crystal, space group, case, experiment, theory, remark, result
SrCu2P4, I4/mmm, -, -, r²SCAN, -, average volume per atom 18.4 A^3/atom
Rb2AgVS4, Fddd, -, volume 28.16 Å³/atom (diffraction), r2SCAN+rVV10, -, average volume per atom 27.4 A^3/atom
VNiB2, Pmma, -, -, GGA-PBE, -, bulk modulus 253 GPa
lanthanum fluoride (LaF3), Pnma, -, "LaF3 (P-3c1): density 5.99 g/cm³, cohesive energy 6.13 eV per atom (heats of formation)", r²SCAN, -, crystallographic density D_x 5.69 g/cm3; energy above the convex hull of competing phases 12 meV per atom; atomization energy per atom 6.14 eV/atom
KB2H7, Pmn2_1, -, -, GGA-PBE, -, ΔH_f -0.25 eV/atom
YPd2Sb, Fm-3m, -, -, r²SCAN, -, ΔH_f -0.89 eV/atom
Gd2FeSc2Cl4, Cc, -, -, r²SCAN, -, average volume per atom 24.4 A^3/atom
Ho3AlS6, R3, -, -, r²SCAN, 4f moments left out, net spin moment 0.00 Bohr magnetons per atom
Sr(OH)2, Imm2, -, Sr(OH)2 (Pnma): formation enthalpy -959 kJ/mol (298 K), r2SCAN+rVV10, -, ΔH_f -1.86 eV/atom
NaCuP, P63/mmc, no spin, -, r²SCAN, -, average volume per atom 18.6 A^3/atom
Rb2CoPdF6, C2/m, -, -, r2SCAN+U, -, average volume per atom 15.8 A^3/atom
Pd2HgIn, Fm-3m, -, -, r²SCAN, -, energy above the convex hull of competing phases 41 meV per atom
HfSeS, P2_1/m, -, -, r2SCAN+rVV10, -, calculated band gap E_g 1.01 eV
Na2Al2Sb2O7, P321, -, -, GGA-PBE, -, crystallographic density D_x 3.68 g/cm3; atomization energy per atom 4.88 eV/atom
CuAl2Cr3Se8, R3m, -, -, r²SCAN, -, highest magnetic moment on any atom 2.91 μB; saturation magnetization 0.00 T; energetic preference for ferromagnetism over the lowest-lying alternative ordering -6 meV per magnetic atom
KMo2Cl5F2, C2, -, -, HSE06, -, calculated direct band gap 3.72 eV
CuCoSe2Br4, Cc, -, -, HSE06, -, calculated direct band gap 1.10 eV
Rb2CoI4, P2_1/m, -, -, r2SCAN+rVV10, -, highest magnetic moment on any atom 2.44 μB; saturation magnetization 0.00 T; energetic preference for ferromagnetism over the lowest-lying alternative ordering -6 meV per magnetic atom
β-Co2As2O7, C2/m, -, "Co2As2O7 (P-1): volume 11.81 Å³/atom (295 K, diffraction)", r2SCAN+U, -, average volume per atom 11.9 A^3/atom
W2Ni3Os3, Pmn21, -, -, GGA-PBE, -, ΔH_f -0.07 eV/atom
SrPdH3, Pm-3m, element: H, -, r²SCAN, -, "average H binding energy 0.61 eV/atom; volume expansion on H insertion, relative to the empty host 10.0 %; ΔE vs. competing phases (all H extracted) 73 meV per atom; abs(ΔV/V_empty) on insertion of its H 10.0 %; average H binding energy 0.61 eV"
Pb2Mn2O5, Pnma, -, -, r2SCAN+U, -, calculated direct band gap 0.61 eV
La2ZnTiO6, P21/c, -, -, r²SCAN, -, shear modulus μ 73 GPa; Young's modulus 190 GPa
Co2(TeO3)Cl2, P21/m, -, -, r2SCAN+U+rVV10, -, crystallographic density D_x 4.59 g/cm3